According to r²SCAN+SOC, Ge2IrLaSi (100) [I4mm] (4.4 Å film) has a calculated energy band gap of 0.00 eV.

At the BEEF-vdW level, intermetallic Sc2Pt2In (100) [P4/mbm] (11.3 Å film) shows a calculated energy band gap of 0.00 eV.

At the r²SCAN level, PbCdSnSe3 [C2] (remark: doubtful: the gap is so narrow that the bands may be crossed or inverted) shows a calculated energy band gap of 0.13 eV.

At the LDA level, intermetallic TiIr [Cmcm] shows a calculated energy band gap of 0.00 eV. Measurements on TiIr (phase not stated) find a band gap of 0 eV (a metal, no gap).

At the BEEF-vdW level, intermetallic Ti2NbRu3 (101) [P4/mmm] (8.7 Å film) shows a calculated energy band gap of 0.00 eV.

According to HSE06, the lithium scandium palladium germanide LiScPdGe [F-43m] has a calculated energy band gap of 0.80 eV.

At the HSE06 level, 2H-S2Sn [P-3m1] shows a calculated energy band gap of 2.31 eV. When it is measured, the band gap is 2.29 eV (300 K, piezoreflectance).

At the r²SCAN level, K2PuCl6 [C2/m] (remark: doubtful: the cells may be in different spin or electronic states, so their differences needn't come from the stated change) shows a calculated energy band gap of 0.87 eV.